YNi2Ga intermetallic in P6_3/mmc by DFT-r2SCAN -> lattice constant a 4.106 Å, lattice constant c 8.935 Å, density 7.026 g/cm³, mean distance to the nearest neighbour 2.509 Å
SrTiSi2O7 in Cmcm, +1.5% uniaxial strain along [001] by DFT-r2SCAN -> lattice constant a 5.331 Å, lattice constant b 14.42 Å, lattice constant c 7.189 Å, density 3.651 g/cm³, mean distance to the nearest neighbour 1.717 Å, shortest distance from O to its first shell of neighbours 1.589 Å
LaRu2Si2N in I4/mmm, +1.5% uniaxial strain along [110] by DFT-r2SCAN -> lattice constant a 4.133 Å, lattice constant c 11.33 Å, density 7.058 g/cm³, mean distance to the nearest neighbour 2.130 Å, shortest distance from Si to its first shell of neighbours 1.733 Å, longest distance from Si to its first shell of neighbours 1.733 Å
lithium beryllium nitride (LiBeN) in P6_3/mmc by DFT-r2SCAN -> lattice constant a 2.863 Å, lattice constant c 6.480 Å, density 2.162 g/cm³, mean distance to the nearest neighbour 1.874 Å
MgCu2-type ScNi2 by DFT-r2SCAN -> lattice constant a 6.848 Å, density 6.715 g/cm³, mean distance to the nearest neighbour 2.560 Å; vs experimental value: a = 6.926 Å (diffraction)
Sr2Bi2O7 in Imma, -1% biaxial strain in the (010) plane by DFT-HSE06 -> lattice constant a 7.696 Å, lattice constant b 10.88 Å, lattice constant c 7.792 Å, density 7.181 g/cm³, mean distance to the nearest neighbour 2.134 Å, shortest distance from Sr to its first shell of neighbours 2.379 Å
GeBi2Te4 in R-3m by r²SCAN+rVV10 -> lattice constant a 4.333 Å, lattice constant c 41.97 Å, density 7.306 g/cm³, mean distance to the nearest neighbour 3.026 Å, shortest distance from Bi to its first shell of neighbours 3.049 Å, longest distance from Bi to its first shell of neighbours 3.260 Å; vs experimental value: a = 4.318, c = 41.259 Å (trigonal, XRD), density = 7.512 g/cm³ (trigonal, X-ray density)
Zr2PtPdGa2 in P-6m2 by DFT-PBEsol -> lattice constant a 4.461 Å, lattice constant c 5.808 Å, density 10.34 g/cm³, mean distance to the nearest neighbour 2.681 Å
Cu3AsS4 in P-43m, +3% biaxial strain in the (111) plane by DFT-r2SCAN -> lattice constant a 5.326 Å, density 4.335 g/cm³, mean distance to the nearest neighbour 2.277 Å, shortest distance from S to its first shell of neighbours 2.277 Å, longest distance from S to its first shell of neighbours 2.359 Å, strain normal to the (111) plane -2.237 %; vs experimental value: unstrained Cu3AsS4 (enargite, Pmn21): density = 4.4 g/cm³ (mineral, specific gravity)
ordered Mg0.5Cd0.5O in R-3m, +1% biaxial strain in the (0001) plane by DFT-r2SCAN -> lattice constant a 3.172 Å, lattice constant c 15.65 Å, density 6.166 g/cm³, mean distance to the nearest neighbour 2.203 Å, shortest distance from O to its first shell of neighbours 2.154 Å, longest distance from O to its first shell of neighbours 2.350 Å
Mg3ZnSe4 in Amm2, +2% biaxial strain in the (010) plane by DFT-r2SCAN -> lattice constant a 4.285 Å, lattice constant b 9.930 Å, lattice constant c 10.16 Å, density 3.490 g/cm³, mean distance to the nearest neighbour 2.534 Å, shortest distance from Se to its first shell of neighbours 2.504 Å
scheelite-type BaWO4 in I41/a by DFT-r2SCAN -> lattice constant a 5.644 Å, lattice constant c 12.68 Å, density 6.332 g/cm³, mean distance to the nearest neighbour 1.944 Å; vs experimental value: a = 5.61, c = 12.71 Å, density = 6.4 g/cm³ (tetragonal)
SrZnOTe in P63mc by DFT-r2SCAN -> lattice constant a 4.184 Å, lattice constant c 12.37 Å, density 5.250 g/cm³, mean distance to the nearest neighbour 2.230 Å
CrMn2Ga intermetallic in Fm-3m by DFT-r2SCAN (remark: doubtful: the run may have ended in a false, metastable or unconverged electronic or spin state) -> lattice constant a 6.267 Å, density 6.250 g/cm³, mean distance to the nearest neighbour 2.714 Å, shortest distance from Ga to its first shell of neighbours 2.714 Å, longest distance from Ga to its first shell of neighbours 2.714 Å
Ba2TiSnO6 in Fm-3m, at 1.5 GPa by DFT-r2SCAN -> lattice constant a 8.109 Å, density 6.693 g/cm³, mean distance to the nearest neighbour 2.167 Å, shortest distance from Ti to its first shell of neighbours 1.980 Å, longest distance from Ti to its first shell of neighbours 1.980 Å, change in volume -0.861 %
Rb3BAs2 in C2/c, at 3 GPa by DFT-HSE06 -> lattice constant a 9.397 Å, lattice constant b 9.030 Å, lattice constant c 9.327 Å, density 3.758 g/cm³, mean distance to the nearest neighbour 2.518 Å, shortest distance from As to its first shell of neighbours 1.852 Å; vs experimental value: Rb3BAs2 (C2/c): a = 9.772, b = 9.443, c = 9.649 Å (on the paper's own axes); Rb3BAs2 (monoclinic, C2/c) at ambient pressure: density = 3.334 g/cm³ (single crystal, X-ray density)
Rb2HgGeSe4 in I-42m by DFT-r2SCAN -> lattice constant a 8.308 Å, lattice constant c 6.993 Å, density 5.230 g/cm³, mean distance to the nearest neighbour 2.701 Å, mean distance from Rb to its 14 nearest neighbours 3.739 Å
InAlN2 in Pmn21 by DFT-r2SCAN -> lattice constant a 3.295 Å, lattice constant b 5.861 Å, lattice constant c 5.281 Å, density 5.529 g/cm³, mean distance to the nearest neighbour 1.945 Å, shortest distance from N to its first shell of neighbours 1.864 Å
Ag6InSn in Fm-3m by DFT-r2SCAN -> lattice constant a 8.412 Å, density 9.828 g/cm³, mean distance to the nearest neighbour 2.974 Å
titanium vanadium carbide (TiVC) in I-42d by DFT-r2SCAN -> lattice constant a 6.899 Å, lattice constant c 6.049 Å, density 5.114 g/cm³, mean distance to the nearest neighbour 2.037 Å
Ga2AlBSb4 in P3m1, +1% biaxial strain in the (0001) plane by DFT-r2SCAN -> lattice constant a 4.215 Å, lattice constant c 13.88 Å, density 5.162 g/cm³, mean distance to the nearest neighbour 2.531 Å, shortest distance from Ga to its first shell of neighbours 2.612 Å, longest distance from Ga to its first shell of neighbours 2.659 Å
CaGa2SiN4 in I-42m, at 6 GPa by DFT-r2SCAN -> lattice constant a 4.925 Å, lattice constant c 7.395 Å, density 4.881 g/cm³, mean distance to the nearest neighbour 1.858 Å, shortest distance from Ga to its first shell of neighbours 1.969 Å, longest distance from Ga to its first shell of neighbours 1.969 Å
ω-Ti by DFT-r2SCAN -> lattice constant a 4.568 Å, lattice constant c 2.824 Å, density 4.672 g/cm³, mean distance to the nearest neighbour 2.700 Å, mean distance from Ti to its 11 nearest neighbours 2.897 Å; vs experimental value: a = 4.627, c = 2.83 Å (polycrystal, X-ray diffraction); Ti (α, hexagonal, P63/mmc): density = 4.5 g/cm³
SrMo2Si2C in P4/mmm by DFT-r2SCAN -> lattice constant a 4.214 Å, lattice constant c 5.591 Å, density 5.817 g/cm³, mean distance to the nearest neighbour 2.361 Å
BaSrAg2Ge6 in Amm2 by DFT-r2SCAN (remark: doubtful: the k-mesh, or the interpolation on it, may be too coarse) -> lattice constant a 6.524 Å, lattice constant b 6.570 Å
Zn3Ga2Se6 in R3 by DFT-r2SCAN -> lattice constant a 6.867 Å, lattice constant c 19.36 Å, density 5.101 g/cm³, mean distance to the nearest neighbour 2.408 Å, shortest distance from Se to its first shell of neighbours 2.372 Å, longest distance from Se to its first shell of neighbours 2.516 Å
Mn2Fe2Ni intermetallic in I4mm, +1% uniaxial strain along [001] by DFT-r2SCAN -> lattice constant a 2.655 Å, lattice constant c 18.45 Å, density 7.155 g/cm³, mean distance to the nearest neighbour 2.541 Å, shortest distance from Fe to its first shell of neighbours 2.461 Å, longest distance from Fe to its first shell of neighbours 2.655 Å
KYIn2Br6 in R3 by DFT-r2SCAN -> lattice constant a 8.141 Å, lattice constant c 19.86 Å, density 3.658 g/cm³, mean distance to the nearest neighbour 2.937 Å
MgNi2In intermetallic in P6_3/mmc by DFT-r2SCAN -> lattice constant a 4.276 Å, lattice constant c 7.583 Å, density 7.094 g/cm³, mean distance to the nearest neighbour 2.489 Å
cadmium lead tin sulfide (CdPb3Sn2S6) in Pm, at 3 GPa by DFT-PBEsol -> lattice constant a 5.731 Å, lattice constant b 3.994 Å, lattice constant c 12.06 Å, density 6.998 g/cm³, mean distance to the nearest neighbour 2.775 Å
AgNCO in Cmcm, -1% biaxial strain in the (100) plane by r²SCAN+D3(BJ) -> lattice constant a 3.810 Å, lattice constant b 10.81 Å, lattice constant c 5.764 Å, density 4.193 g/cm³, mean distance to the nearest neighbour 1.433 Å, shortest distance from O to its first shell of neighbours 1.230 Å; vs experimental value: AgNCO (Cmcm): a = 3.88, b = 10.752, c = 5.804 Å (crystal structure redetermination, on the paper's own axes); unstrained AgNCO (orthorhombic, Cmcm): density = 4.107 g/cm³ (single crystal, X-ray density, X-ray diffraction)
In2Al3N5 in R-3m, at 5 GPa by DFT-r2SCAN -> lattice constant a 3.010 Å, lattice constant c 37.42 Å, density 6.458 g/cm³, mean distance to the nearest neighbour 2.099 Å, shortest distance from N to its first shell of neighbours 2.054 Å, longest distance from N to its first shell of neighbours 2.262 Å